First-principles data

alpha-GeS by r²SCAN+D3 (remark: D3 may have made this false) -> high-frequency dielectric constant 9.96; vs measured: electronic permittivity = 14.8 (along c)
LiNb3O8 (space group P21/c) by DFT-HSE06 -> high-frequency dielectric constant 4.73